Calculated properties

KIn(CO3)2 in R-3, No. 148 was studied in HSE06, where its calculated minimum direct band gap equals 6.06 eV.
Within HSE06, LiCaVO4 in Cmcm, No. 63 is found to have a calculated minimum direct band gap of 5.30 eV.
K2MgZnP2 in Ibam was studied in r²SCAN+rVV10, where its calculated minimum direct band gap equals 1.66 eV.
elpasolite K2NaAlH6 was studied in HSE06+D3, where its calculated minimum direct band gap equals 4.24 eV, its volumetric mass density equals 1.83 g/cc and its E_hull (compound itself excluded from the hull) equals -52 meV/atom.
H2O in I41md was studied in HSE06, where its calculated minimum direct band gap equals 7.75 eV. When H2O (ice, P63/mmc) is measured, the optical gap is 7.4 eV (ultraviolet absorption edge).
Within HSE06, NbOBr3 in Imm2 is found to have a calculated minimum direct band gap of 2.85 eV.
Within HSE06, YZn3N3 in P63/m is found to have a calculated minimum direct band gap of 1.50 eV, a volumetric mass density of 5.54 g/cc and an E_hull (compound itself excluded from the hull) of 57 meV/atom.
Within HSE06, rubidium perrhenate in I4_1/amd, No. 141 is found to have a calculated minimum direct band gap of 5.74 eV.
ordered K0.2Na0.8Cl in P6_3/mmc, No. 194 was studied in HSE06, where its calculated minimum direct band gap equals 6.48 eV.
HTeO2F in P2_12_12_1, No. 19 was studied in r²SCAN+D4, where its calculated minimum direct band gap equals 4.17 eV.
Within HSE06, Rb2AgVSe4 in Fddd, No. 70 is found to have a calculated minimum direct band gap of 2.10 eV.
Within HSE06, CaOsH8 in P422, No. 89 is found to have a calculated minimum direct band gap of 3.12 eV.
Within HSE06, LuThO3Br in P4/nmm, No. 129 is found to have a calculated minimum direct band gap of 5.28 eV.
Within HSE06, niobium dioxide fluoride in Cc, No. 9 is found to have a calculated minimum direct band gap of 3.56 eV. In the lab, NbO2F (alloy, Pm-3m) shows a band gap of 3.2 eV.
Within HSE06, ScCr3Se4S2 in P-1, No. 2 is found to have a calculated minimum direct band gap of 0.76 eV and a volumetric mass density of 4.69 g/cc.
Within HSE06, bismuth(III) chloride in R-3c, No. 167 is found to have a calculated minimum direct band gap of 3.07 eV.
KSrTaO4 in P4/nmm, No. 129 was studied in HSE06, where its calculated minimum direct band gap equals 3.84 eV and its calculated band-gap energy (incl. SOC) equals 3.56 eV.
Within HSE06, cadmium metastannate in R3c, No. 161 is found to have a calculated minimum direct band gap of 2.47 eV. When CdSnO3 (Pnma) is measured, the band gap is 3.0 eV (powder).
As2Kr in P63/mmc was studied in HSE06, where its calculated minimum direct band gap equals 2.66 eV.
BeGeN2 in P-4m2, No. 115 was studied in HSE06, where its calculated minimum direct band gap equals 4.36 eV. As measured, BeGeN2 (Pmc21) has a band gap of 4.9 eV (powder, diffuse reflectance).
Cs2GeF6 in Fm-3m was studied in HSE06, where its calculated minimum direct band gap equals 8.62 eV, its volumetric mass density equals 3.95 g/cc and its E_hull (compound itself excluded from the hull) equals -68 meV/atom. Experiment gives it a density of 4.1 g/cm³ (I1_1).
Within HSE06, Bi2Hg3Se2Cl8 in C2/m, No. 12 is found to have a calculated minimum direct band gap of 4.15 eV.
Within r2SCAN, dilithium sulfide in P4/nmm, No. 129 is found to have a calculated minimum direct band gap of 4.36 eV.
Cs2NbO3F in Cm was studied in r2SCAN, where its calculated minimum direct band gap equals 3.95 eV.